Computed values

When Mg4La4CdAg3In4 (space group P-43m) is calculated with DFT (PBEsol), the density of electronic states g(E) within roughly 0.4 eV on either side of the Fermi level is 0.420 states/eV per atom.
We ran OFR2 on IrRbSbO6 (space group P312, No. 149) (at the lattice parameters of RbIrAsO6) and found that its density of electronic states g(E) within roughly 0.2 eV on either side of the Fermi level is 0.926 states/eV per atom.
We ran MEAM (force field) on Co4FeCr3 (space group P21/m, No. 11) and found that its bulk modulus B0 is 191 GPa.
When RbVS2O8 (space group C2/m) (on the lattice of KVS2O8) is calculated with hybrid DFT (HSE06), the calculated band gap Eg is 2.81 eV.
We ran SevenNet-l3i5 (machine-learned potential) on AgLi5Se4 (space group C2/m, No. 12) (remark: without LO-TO splitting) and found that its highest Γ-point phonon frequency is 404 cm^-1.
When NaCl-type NpP is calculated with PBEsol+SOC, the calculated band gap Eg is 0.00 eV.
When B2 AlRu is calculated with DFT (PBEsol), the density of electronic states g(E) within roughly 0.2 eV on either side of the Fermi level is 0.774 states/eV per atom and the mean carrier speed at the Fermi energy is 5.688 10⁵ m/s.
When ZrMoSi (space group Pnma) (-0.75% biaxial strain in the (001) plane) is calculated with DFT (r2SCAN), the maximum distance from Zr to its first-shell neighbors is 3.084 Å and the out-of-plane strain normal to (001) is 0.465 %.
We ran DFT (r2SCAN) on NiTa7 (space group Im-3m, No. 229) and found that its bulk modulus B0 is 203 GPa.
When WCaF6 (space group Fm-3m, No. 225) is calculated with PET-MAD-S 1.6 (machine-learned potential), the bulk modulus B0 is 63 GPa.
We ran B1WC on ZnMgPb2Se4 (space group Pm, No. 6) and found that its calculated min. direct gap is 2.613 eV.
We ran r2SCAN0 on HgCd3S2Se2 (space group R3m, No. 160) and found that its calculated band gap Eg is 1.97 eV.
We ran DFT (PBEsol) on CuCaOS (space group P63mc, No. 186) and found that its calculated band gap Eg is 0.00 eV.
When unstrained Li3N (P6/mmm) is measured, the volume is 11.36 Å³/atom (diffraction). When alpha-Li3N (-1% equibiaxial strain in (0001)) is calculated with r2SCAN+D4, the cell volume per atom is 10.6 A^3/atom.
We ran DFT (PBEsol) on WSrBa2O6 (space group C2/m, No. 12) (+1.5% equibiaxial strain in (010)) and found that its strain-induced change in total energy is 3.866 meV atom⁻¹ and its mean in-plane stress σ∥ (positive = tensile) is 2.816 GPa.
We ran hybrid DFT (HSE06) on Pb2HfMgO6 (space group F-43m, No. 216) and found that its cell volume per atom is 14.0 A^3/atom.